First-principles data

At the HSE level, In3P2Sb (010) (Imm2) (film 12.9 angstroms in thickness) shows a calculated direct gap Eg,dir of 1.147 eV.
At the GGA-PBEsol level, MoSnSi (0001) (P3212) (film 9.3 angstroms in thickness) shows a surface energy γ of 1.44 J/m^2.
At the B3LYP level, columbite TiO2 shows a calculated bandgap energy of 4.38 eV. Experimentally, TiO2 (Pbcn) has a band gap of 3.18 eV (powder, nanostructure, valence-loss EELS and UV-VIS diffuse reflectance).
At the GGA-PBEsol level, Pb4S2SeTe (C2/m) shows a ΔHf of -0.49 eV/atom.
At the GGA-PBEsol level, O substituting for N (next to 2 Hf, 2 Ti and 2 Zr) in Hf2ZrTiN4 (I4/mmm) (1 in 16) shows a unit cell dimension a of 4.459 Å, a unit cell dimension c of 8.885 Å, an average bond length at the dopant site (6 nearest neighbors) of 2.323 Å and a per-atom volume change ΔV/V0 of 0.208 %.
At the PET-OMat-S (machine-learned potential) level, Mn3FeCo4B4 (Amm2) shows a transverse sound velocity vt of the polycrystalline aggregate of 4.011 km s⁻¹ and a Debye characteristic temperature from elastic data of 641.7 K.
At the r²SCAN level, the (110) surface of HfMoN2O2 (C2/m) (3.7 Å film) shows a mean distance to the closest neighbouring atom of 1.898 Å, a slab thickness d between the centres of the outermost atoms of 2.979 Å and a closest atom–atom distance of 1.803 Å.
According to HSE06@PBE, α-LiFeO2-type LiInO2 (001) (film 7.1 angstroms in thickness) has a calculated direct gap Eg,dir of 2.894 eV.
According to LDA, the (100) surface of FeB-type TiSi (Pnma) (12.9 Å film) has a work function Φ of 2.87 eV.
At the r²SCAN level, Cd2Zn4S3Te2Se (Cm) shows an average distance between Te and its 4 nearest neighbours of 2.668 Å and an average distance between Se and its 4 nearest neighbours of 2.565 Å.
At the GGA-PBEsol level, In substituting for Pt in Li2PtH4 (I4/mmm) (1 in 4) shows a ΔE_sub of 2.88 eV.
According to GGA-PBEsol, Ta2Nb2Mo2C3 (001) (C2/m) (film 20.9 angstroms in thickness) has a surface energy γ of 2.58 J/m^2.
According to r²SCAN, Ti2CSi (Pmc21) has a volume per atom of 11.8 Å³ per atom.
According to LDA, HfNb2TiC4 (010) (C2/m) (film 6.3 angstroms in thickness) (remark: doubtful: it includes the strain energy of another functional's geometry) has a surface energy γ of 3.78 J/m^2.
According to PBEsol+D3(BJ), NaSi2N3 (Cmc21) has a calculated largest energy gap near the Fermi level of 4.324 eV and a calculated HOMO-LUMO energy gap ΔEHL of 4.324 eV.
According to PET-MAD-S 1.6 (machine-learned potential), a neutral Cd-on-Te antisite (site 3 of 3) in Cd5Se2Te3 (Cm) (30-atom cell, from the pure elements) has a formation enthalpy of 3.09 eV.
According to GGA-PBE, TaNbO5 (010) (Cm) (film 3.9 angstroms in thickness) has a calculated bandgap energy of 2.77 eV.
According to GGA-PBEsol, Ag2InGaTe4 (I-4) has an arithmetic mean of the Voigt and Reuss shear moduli of 16.17 GPa, a VRH-averaged elastic modulus E of 43.50 GPa, an E_mix (ref. AgInTe2 and AgGaTe2, both I-42d) of 1.601 meV/atom, a VRH Poisson's ratio of 0.345, a speed of sound (longitudinal, polycrystalline) of 3.368 km s⁻¹ and a transverse sound velocity vt of the polycrystalline aggregate of 1.639 km s⁻¹.
At the WC level, spinel CuCo2S4 shows a D(E) averaged from about 0.4 eV below to about 0.4 eV above EF of 0.488 states/eV per atom.
At the r²SCAN+rVV10 level, HfTiGe2Si2 (110) (F222) (film 10.7 angstroms in thickness) shows a work function Φ of 4.13 eV.
At the RPBE level, the (110) surface of Heusler FeCo2In (Fm-3m) (8.3 Å film) (remark: doubtful: it includes the strain energy of another functional's geometry) shows a surface energy γ of 1.25 J/m^2.
At the HSE06@PBE level, Al5P2As3 (Imm2) shows a calculated direct gap Eg,dir of 2.126 eV.
According to GFN1-xTB (tight binding), Mo4S4Se3Te (Pm) (remark: doubtful: it relaxed to a cell whose proportions differ from the given one's by over 8%) has an arithmetic mean of the Voigt and Reuss shear moduli of 20.17 GPa, a VRH-averaged elastic modulus E of 53.87 GPa and a VRH Poisson's ratio of 0.336.
According to GGA-PBEsol, a neutral Zn-on-Sn antisite in Cu2ZnSnS4 (I-42m) (32-atom cell) has a maximum local spin moment of 0.000 μ_B.
According to HSE, γ-P3N5 (100) (film 3.9 angstroms in thickness) has a calculated bandgap energy of 0.53 eV. Experimentally, P3N5 (amorphous) has an optical gap of 5.1 eV (film, approximate value).
According to GGA-PBEsol, Ag3In4Sb (Pm) has a unit cell dimension a of 5.627 Å, a b-axis length of 4.456 Å, a unit cell dimension c of 7.334 Å, a density ρ of 8.173 g/cm^3, a mean distance to the closest neighbouring atom of 2.801 Å and an average distance between Sb and its 5 nearest neighbours of 2.890 Å.
According to GGA-PBE, Ga5PAs4 (11-20) (R3m) (film 8.1 angstroms in thickness) has a VBM depth below vacuum of 5.03 eV.
According to PBE+D3(BJ), a freestanding sheet of WSSe (R3m) (1-layer) (remark: doubtful) has a CBM depth below vacuum of 3.94 eV.
According to GGA-PBEsol, NiCoIrSi6 (Imm2) has an average distance between Ir and its 8 nearest neighbours of 2.445 Å.
According to HSE, YCN (010) (C2/m) (film 5.6 angstroms in thickness) has a VBM depth below vacuum of 2.91 eV.
According to HSE, ScInN2 (P4/mmm) has a calculated bandgap energy of 1.40 eV.
According to r²SCAN, the (10-10) surface of Pt2Si (P-62m) (22.5 Å film) has a surface energy γ of 1.53 J/m^2.